Task: estimate the HISS+SOC result for a (100)-oriented Ga4InAsSb4 surface in Imm2 (4.3 Å thick layer).
Answer: calculated direct band gap 2.004 eV

Task: estimate the DFT-r2SCAN result for a Mn atom occupying a Ga lattice site (Mn_{Ga}) in cubic gallium mononitride (1-in-16 replacement).
Answer: unit-cell edge length a 4.504 Å, average distance from the dopant site to its 4 nearest neighbors 1.981 Å and per-atom volume change ΔV/V_0 0.384 %

Q: What does DFT-r2SCAN give for VWO4 in Pmn21?
A: The mean density of states in a window of roughly ±0.4 eV centred on E_F is 0.310 states/eV per atom, the spin polarization around the Fermi energy is 45.29 % and the largest local magnetic moment (spin contribution) is 1.467 Bohr magnetons.

Q: What does HSEsol give for Nb on a lattice site (Nb_{Sn}) in diamond cubic elemental tin (12.5% Nb-doped)?
A: The mean density of states in a window of roughly ±0.4 eV centred on E_F is 0.480 states/eV per atom.

Task: estimate the DFT-r2SCAN result for the (10-10) surface of MgAu2AgAl2 in P-3m1 (11.6 Å film).
Answer: mean NN distance 2.639 Å, separation of the film's two opposite outermost atomic planes 10.21 Å and minimum atomic pair distance r_min 2.525 Å

Task: estimate the DFT-PBEsol result for In2Ca in P63/mmc.
Answer: mean density of states in a window of roughly ±0.4 eV centred on E_F 0.189 states/eV per atom

Task: estimate the DFT-PBEsol result for a (100)-oriented InIr2U2 surface in P4/mbm (11.4 Å thick layer).
Answer: magnetic moment 0.6 μB per atom

Q: What does DFT-PBEsol give for neutral Fe on the Ba site (Fe_{Ba}) in Ba2FeTaO6 (barium iron tantalate) in P4/mmm (cell size N_atoms = 30) (remark: not the ground state)?
A: The mean density of states in a window of roughly ±0.4 eV centred on E_F is 0.298 states/eV per atom, the spin polarization around the Fermi energy is -53.31 %, the net magnetic moment of the simulation cell (spin only) is 16.2 Bohr magnetons and the largest local magnetic moment (spin contribution) is 3.468 Bohr magnetons.

Q: What does r2SCAN+D3(BJ)-ATM give for BeSrSbH in P3m1?
A: The cell volume per atom is 19 Å3/atom.

Q: What does r2SCAN+SOC give for La2Mg in Cmcm (remark: doubtful: it includes the strain energy of another functional's geometry)?
A: The formation energy from the elements is -0.1 eV/atom.

Task: estimate the TM result for a 2D sheet of ReWS4 in P-1 (2 layers thick).
Answer: E_vac − E_VBM 5.7 eV

Q: What does DFT-PBEsol give for a Cd atom occupying a Ga lattice site (Cd_{Ga}) (10-fold site) in Ga4PdSc in P21/m (1-in-16 replacement)?
A: The mean density of states in a window of roughly ±0.4 eV centred on E_F is 0.326 states/eV per atom.

Measurements on CoAl (Pm-3m) find a Debye temperature of 630 K (calorimetric, adiabatic low-temperature calorimetry).
Task: estimate the DFT-r2SCAN result for B2 CoAl in Pm-3m.
Answer: Poisson's ratio (Hill) 0.216, aggregate compressional wave velocity V_P 7.796 km/s, shear sound speed (polycrystalline) 4.693 km/s and Debye temperature from elastic constants 690.1 K

Q: What does DFT-PBEsol give for Ir substituting for Ge in Ti4Co7Ge6 in Im-3m (1 in 12)?
A: The mean density of states in a window of roughly ±0.4 eV centred on E_F is 0.664 states/eV per atom.

Task: estimate the DFT-HSE06 result for the (100) surface of BaO4 in C2/c (4.9 Å film).
Answer: calculated bandgap energy 1.0 eV

Task: estimate the DFT-r2SCAN result for a B atom occupying a Te lattice site (B_{Te}) (site 2 of 2) in mitrofanovite Pt3Te4 in R-3m (1-in-16 replacement).
Answer: energy of substitution 1.9 eV

Q: What does DFT (LDA) give for neutral Te on the Se site (Te_{Se}) in Pb6S3Se2Te in P-3m1 (cell size N_atoms = 36)?
A: The calculated ε(lowest unoccupied) − ε(highest occupied) is 0.122 eV.

Task: estimate the r2SCAN+rVV10 result for NbTi2CrN4 in P2/m.
Answer: mean density of states in a window of roughly ±0.4 eV centred on E_F 0.463 states/eV per atom, spin polarization around the Fermi energy 9.15 % and largest local magnetic moment (spin contribution) 2.324 Bohr magnetons

Q: What does DFT-r2SCAN give for MnTa2 in I4/mmm?
A: The cell volume per atom is 15 Å3/atom.

When undoped SiC (4H, P63mc) is measured, the band gap is 3.26 eV (300 K).
Task: estimate the SOGGA result for a Pb atom occupying a Si lattice site (Pb_{Si}) (site 1 of 2) in 4H-carborundum in P63mc (1-in-36 replacement).
Answer: calculated largest eigenvalue gap in the neighborhood of the Fermi level 1.901 eV and calculated ε(lowest unoccupied) − ε(highest occupied) 1.901 eV

Task: estimate the DFT-PBEsol result for a neutral Ca vacancy in Ca2ZnSn in P4/mmm (32-atom cell).
Answer: mean density of states in a window of roughly ±0.4 eV centred on E_F 0.403 states/eV per atom

Task: estimate the optB88-vdW result for a (11-20)-oriented In2ZnIr surface in P63/mmc (11.1 Å thick layer) (remark: doubtful: it includes the strain energy of another functional's geometry).
Answer: surface energy γ 1.1 J/m2

Q: What does DFT-r2SCAN give for a 2D sheet of MoTaSe4?
A: The work function φ is 5.6 eV.

Task: estimate the DFT-PBEsol result for a (100) slab of NbTi2C (slab thickness of about 10 Å, surface indexed in the ordered cell).
Answer: unit-cell edge length a 3.029 Å, b-axis lattice constant 7.425 Å, mean NN distance 2.224 Å and thickness between the outermost atoms 8.250 Å